Computed values

Formula	Symmetry	System	Method	Remark	Result	observed
cubic EuHfNaO6W	F-43m, cubic	-	r2SCAN meta-GGA	doubtful	density of states within about 0.2 eV of the Fermi energy 0.257 states/eV per atom; degree of spin polarisation around EF 14.87 %	-
rhombohedral ordered RuGe0.25Si0.75	R3, rhombohedral	-	MACE-MPA-0 (machine-learned potential)	-	elastic constant C44 97.07 GPa; Hill-averaged Poisson ratio 0.240; longitudinal acoustic velocity (polycrystalline average) 6.041 km s⁻¹; transverse acoustic velocity vT in polycrystalline form 3.533 km s⁻¹; ΘD (elastic) 489.2 K	-
α-KHF2	I4/mcm	-	GLLB-SC	-	calculated VBM–CBM gap 13.37 eV	-
trigonal Al2InN3	P3m1, trigonal	-2% uniaxial strain parallel to [1-100]	DFT (PBEsol)	-	strain-induced change in total energy 3.634 meV/atom; uniaxial stress (tension positive) -4.652 GPa	-
monoclinic HgMnSe2	Cm, monoclinic	-	DFT (PBE)	-	lattice parameter a 7.353 Å; length of lattice vector b 4.307 Å; cell parameter along the c axis 7.381 Å; mass density 6.225 g/cm3; mean nearest-neighbour distance 2.567 Å; cell angle beta (conventional cell) 109.3 degrees	-
SrB6	Pm-3m	on the lattice of LaB6	r2SCAN meta-GGA	-	Voigt–Reuss–Hill shear modulus 126.3 GPa; Young's modulus (Voigt–Reuss–Hill average) 303.5 GPa; elastic constant C11 465.6 GPa; elastic constant C12 21.06 GPa; elastic constant C44 84.92 GPa; Hill-averaged Poisson ratio 0.201	-
cubic HfNiSn	F-43m, cubic	lattice fixed to that of HfPdSn	DFT-LDA	-	net magnetic moment μ 0.00 μB/atom	-
tetragonal MoS4Sn	P-4m2, tetragonal	-	DFT-LDA	-	formation energy from the elements -0.44 eV atom⁻¹	-
monoclinic Ge3Hf3N8	Cc, monoclinic	-	DFT (PBE)	-	electron effective mass m* 0.50 mₑ	-
trigonal ordered Ge0.75Si0.25	P3m1, trigonal	-3% equibiaxial strain in (0001)	DFT (PBE)	-	strain-induced change in total energy 24.07 meV/atom; avg. in-plane stress (+ = tension) -5.856 GPa	-
monoclinic GeN2OSi	P2_1, monoclinic	-1% equibiaxial strain in (100)	HSE06@PBE	-	calculated direct gap Eg,dir 5.541 eV	-
monoclinic GeNi3PdSi3	Pm, monoclinic	-	r2SCAN+rVV10	doubtful: it includes the strain energy of another functional's geometry	formation energy from the elements -0.42 eV atom⁻¹	-
tetragonal Ge3MoSi3W2	I4mm, tetragonal	-	DFT (PBEsol)	-	formation energy from the elements -0.29 eV atom⁻¹	-
tetragonal ordered Si0.75Ge0.25	P-4m2, tetragonal	-	HSEsol	-	calculated VBM–CBM gap 0.88 eV	-
trigonal C5PtSi5Sn	P3m1, trigonal	-	DFT (PBEsol)	-	mass density 5.768 g/cm3; mean nearest-neighbour distance 1.935 Å; lattice parameter a 3.167 Å; cell parameter along the c axis 17.05 Å; average Pt-site bond length (4 nearest neighbors) 2.376 Å	-
rhombohedral Mg4Se4SnTe	R3m, rhombohedral	-	DFT (PBE)	-	calculated direct gap Eg,dir 1.313 eV	-
orthorhombic BaO6SrZr2	Pmm2, orthorhombic	-2.4% uniaxial strain parallel to [001]	MACE-MPA-0 (machine-learned potential)	-	V/N 14.9 Å³/atom	-
epsilon-FeSi-type NiSi	-	+2% uniaxial strain parallel to [001]	vdW-DF-cx	-	density of states within about 0.2 eV of the Fermi energy 0.331 states/eV per atom	-
rhombohedral N5Nb2TaV2	R3m, rhombohedral	under 4 GPa pressure	DFT (PBE)	-	V/N 9.9 Å³/atom	-
rhombohedral Ba2BiO6Ta	-	-2% equibiaxial strain in (0001)	r2SCAN meta-GGA	-	calculated VBM–CBM gap 2.85 eV	Ba2BiO6Ta (R-3): band gap = 3.2 eV (film, 40 nm, optical absorption)
brannerite-type O6V2Zn	-	-2.4% equibiaxial strain in (001)	r2SCAN meta-GGA	-	calculated VBM–CBM gap 2.60 eV	unstrained O6V2Zn (C2/m): band gap = 2.09 eV (powder, diffuse reflectance)
orthorhombic O4SiTi	Cmmm, orthorhombic	lattice fixed to that of SnSiO4	GW (G₀W₀@LDA)	-	calculated VBM–CBM gap 2.64 eV	-
tetragonal Hg3SeTe3Zn	P4/mmm, tetragonal	-	DFT (PBEsol)	doubtful	density of states within about 0.2 eV of the Fermi energy 0.481 states/eV per atom	-
CaCO3	Pnma	+1.6% biaxial strain in the (001) plane	PBE+D3	doubtful	mh* (harmonic average over directions) 2.671 mₑ	-